First-principles data

- Cs4Sn3PbSb4 (P3m1), -1.6% biaxial strain in the (10-10) plane: evGW@r²SCAN calculated Eg^dir 0.398 eV
- HfZrCu4 (F-43m): LDA density of states within about 0.2 eV of the Fermi energy 1.344 states/eV per atom
- MgLuYAl (F-43m), on the lattice of MgLaYAl: N12-SX density of states within about 0.2 eV of the Fermi energy 0.545 states/eV per atom, average Fermi velocity 4.823 10⁵ m/s
- WNi2 (Cmcm): HSE06 atomic volume 12.0 A^3/atom
- MgHg5Se4Te2 (P3m1), -1% biaxial strain in the (0001) plane: LC-ωPBE calculated Eg^dir 4.134 eV, E_strain 1.919 meV/atom, avg. in-plane stress (+ = tension) -1.039 GPa
- LiFeF6 (R-3), +1.8% shear strain between [0001] and [11-20]: HSE06 lowest ω_opt(Γ) (< 0 if imaginary) 70.05 cm^-1
- SrPdO3 (C2/m), +2% biaxial strain in the (010) plane: PBEsol calculated Eg^dir 1.532 eV
- KRbIn2As2O (Cm): r²SCAN (remark: doubtful) orientationally averaged effective hole mass (harmonic average) 0.391 mₑ
- Sr2PtCu (R3m), on the lattice of Sr2NiCu: HSE06 calculated bandgap 0.00 eV
- CaHfSb2 (Cm): PBEsol atomic volume 27.3 A^3/atom
- SrMgZn2 (Amm2): HSE06 calculated bandgap 0.00 eV
- In2Al3As3Sb2 (Imm2): PBEsol atomic volume 27.2 A^3/atom
- V3Se2 (I4/mmm): PBEsol+DMFT largest persistent d-electron local moment in the paramagnet 0.247 μ_B, maximum short-time (τ = 0) d-shell moment 1.900 μ_B, m*/m_band 1.298
- C (Fd-3m), +1.2% uniaxial strain along [111]: LDA (remark: without LO-TO splitting) highest optical phonon frequency at Γ 1317 cm^-1; vs experimental value: unstrained C (diamond, Fd-3m): highest zone-centre phonon 1332.3 cm⁻¹ (Raman)
- chalcopyrite zinc silicon diarsenide: r²SCAN50 calculated bandgap 3.80 eV; vs experimental value: band gap 1.7 eV
- Pt10CuNi (Imm2): r²SCAN (remark: doubtful) atomic volume 14.8 A^3/atom